compound, symmetry, system, experiment, functional, remark, result
K2CdHgCl6, P4/mmm, at 3 GPa, -, DFT (PBE), -, mean atomic volume 27.0 Å³ per atom
SnCSi6, P-42m, biaxially strained by -1% in the (001) plane, -, DFT (PBEsol), -, mean atomic volume 18.4 Å³ per atom
SnHfS4, P-3m1, external pressure of 2 GPa, -, DFT-LDA, -, electron band mass 0.40 mₑ
alumotantite (TaAlO4), -, -, -, HSE06@PBE, -, theoretical smallest valence-to-conduction band gap at the same k-point 5.325 eV
Chevrel-phase Mo6LiSe8, -, biaxially strained by -1.5% in the (0001) plane, -, DFT (PBEsol), -, density of states within about 0.4 eV of the Fermi energy 0.529 states/eV per atom; E_strain 2.654 meV per atom; mean in-plane stress σ_∥ (positive = tensile) -1.481 GPa
CuAl2, Amm2, at 1.5 GPa, CuAl2 (I4/mcm) at ambient pressure: volume 14.96 Å³/atom (diffraction), DFT (PBEsol), -, mean atomic volume 16.0 Å³ per atom
ZnSnO2, P4mm, external pressure of 1.5 GPa, -, PBE+D3(BJ), -, relative volume change -5.693 %
Re2S3Se, P-3m1, -, -, PBE+SOC, -, density of states within about 0.4 eV of the Fermi energy 0.699 states/eV per atom
Mg5S4Te, R-3m, -, -, DFT (PBEsol), -, mean atomic volume 18.9 Å³ per atom
Sc4GaN5, C2/m, -, -, DFT (PBE), doubtful: it includes the strain energy of another functional's geometry, formation energy -1.49 eV per atom
L10 FeNi, -, biaxially strained by -0.5% in the (001) plane, "unstrained Fe0.5Ni0.5 (alloy, Fm-3m): ordered moment 2.54 μB (single crystal, for Fe, 300 K, disordered, neutron scattering)", DFT (PBE), -, density of states within about 0.2 eV of the Fermi energy 0.627 states/eV per atom; Fermi velocity averaged over the Fermi surface 4.546 10⁵ m/s; spin polarisation near the Fermi level -44.71 %; largest local spin magnetic moment μ_spin 2.647 Bohr magnetons; E_strain 0.676 meV per atom; mean in-plane stress σ_∥ (positive = tensile) -1.528 GPa
Ga3PAs2, P3m1, -, -, GFN1-xTB (tight binding), without LO-TO splitting, highest Γ-point phonon frequency 312 cm-1
wurtzite GaP, P63mc, +2.4% uniaxial strain along [11-20], unstrained GaP (F-43m): volume 20.24 Å³/atom (diffraction), DFT (PBE), -, mean atomic volume 21.6 Å³ per atom
NbScS4, P2/m, biaxially strained by +1.5% in the (100) plane, -, PBE+D3(BJ), -, mean atomic volume 20.3 Å³ per atom
PdIrMn2, C2/m, biaxially strained by +2% in the (001) plane, -, TPSS, -, theoretical band gap 0.00 eV
t-HfO2, -, external pressure of 4 GPa, HfO2 (phase not stated) at ambient pressure: static permittivity 25 (bulk value), DFT (r2SCAN), -, static dielectric constant 65.2